Simulation summary

| formula | space group | case | method | remark | result | experiment |
|---|---|---|---|---|---|---|
| TiNbSi4 | Amm2, no. 38 | (010) face, 3.5 Å film | GGA-PBEsol | - | ⟨d_NN⟩ 2.464 Å; separation of the film's two opposite outermost atomic planes 3.171 Å; minimum distance between any two atoms 2.367 Å | - |
| Ga2CO | R3m, no. 160 | F at the O position, 1 in 7 | GGA-PBE | - | DOS near E_F (about ±0.4 eV) 0.099 states/eV per atom | - |
| PtNiCuAl2 | P3m1, no. 156 | (11-20) face, 4.1 Å film | GGA-PBE | doubtful: it includes the strain energy of another functional's geometry | surface energy 1.4 J/m2 | - |
| rock-salt ZnO | Fm-3m | - | GGA-PBE | - | volume 10 Å³/atom | ZnO (P63mc): volume = 11.90 Å³/atom (298 K, diffraction) |
| lanthanum lutetium oxide | P3m1, no. 156 | (11-20) face, 7.5 Å film | SCAN | - | ionization potential 4.4 eV | - |
| SnCdSeTe | R3m | (11-20) surface, 8.7 Å film | GGA-PBE | - | ⟨d_NN⟩ 2.717 Å; separation of the film's two opposite outermost atomic planes 7.689 Å; minimum distance between any two atoms 2.630 Å | - |
| Zn5SeTe4 | I-4 | (100) surface, 9.5 Å film | HSE06@PBE | - | computed smallest valence-to-conduction band gap at the same k-point 2.169 eV | - |
| GaAl2P2As | P3m1, no. 156 | Zn at the Al position (next to 3 As and 1 P), 1 in 8 | SevenNet-l3i5 (machine-learned potential) | - | substitutional energy 0.7 eV | - |
| NbSnPtSe2S4 | - | ultrathin sheet | SCAN | doubtful: it includes the strain energy of another functional's geometry | formation energy from the elements -0.6 eV atom⁻¹ | - |
| GeSb2STe3 | R3m, no. 160 | ultrathin sheet, 1 layer | GGA-PBE | doubtful | ionization potential 4.9 eV | - |
| ordered ZnSe0.75S0.25 | Cm, no. 8 | - | GGA-PBEsol | - | density 5.097 g/cm^3; ⟨d_NN⟩ 2.383 Å; lattice parameter a 14.60 Å; b-axis lattice constant 3.931 Å; lattice parameter c 6.808 Å; lattice parameter β (conventional cell) 117.8 ° | - |
| ordered Hf1.5Zr0.5VRe3 | P3m1, no. 156 | - | GGA-PBE | - | DOS near E_F (about ±0.4 eV) 0.767 states/eV per atom; ΔH_mix relative to Hf2VRe3 (P63/mmc) and Zr2VRe3 (P63/mmc) -0.087 meV per atom | - |
| RuAl2 | I4/mmm | (100) surface, 9.5 Å film | GGA-PBE | - | WF 4.3 eV | - |
| RbAuIBr2 | P-1 | neutral Au-on-I antisite, 30-atom cell | GGA-PBEsol | - | computed largest energy gap near the Fermi level 0.593 eV; computed energy of the lowest unoccupied state relative to the highest occupied state 0.513 eV | - |
| NaSn2 | Fmmm | (100) surface, 7.0 Å film | GGA-PBEsol | - | WF 3.5 eV | - |
| AlIn5As6 | Cm, no. 8 | (010) face, 6.4 Å film | RPBE | - | ionization potential 4.8 eV | - |
| pyrochlore yttrium hafnate | - | - | SevenNet-l3i5 (machine-learned potential) | - | volume 13 Å³/atom | - |
| InAl2GaSe6 | Cm | - | PBE+D3(BJ) | - | mean interlayer distance 8.341 Å | - |
| ordered GaTe0.25Se0.5S0.25 | P3m1, no. 156 | neutral Ga-on-S antisite defect, 32-atom cell, from the pure elements | DFT-LDA | doubtful: it includes the strain energy of another functional's geometry | E_form 2.8 eV | - |
| SnWS2Se2 | P-6m2, no. 187 | - | DFT-LDA | doubtful: the cell and its end members may not have kept one structure | ΔH_mix relative to WSSe (P-6m2) and SnSSe (P-6m2) 117.8 meV per atom | - |
| ordered GaP0.4As0.6 | R3m, no. 160 | - | SevenNet-0+D3(BJ) (machine-learned potential) | - | formation energy from the elements -0.3 eV atom⁻¹ | - |
| VRuNb2O8 | Immm, no. 71 | - | optB88-vdW | doubtful: it includes the strain energy of another functional's geometry | ΔH_mix relative to RuNbO4 (Cmmm) and VNbO4 (Cmmm) -6.064 meV per atom | - |
| ordered W0.5Mo0.5S0.5Te1.5 | Pm, no. 6 | - | HSE06@PBE | - | computed band gap 1.0 eV | - |
| TaTi7Si8 | Pmmm, no. 47 | Mg at the Ti position (site 5 of 5), 1 in 14 | GGA-PBE | - | DOS near E_F (about ±0.4 eV) 0.572 states/eV per atom | - |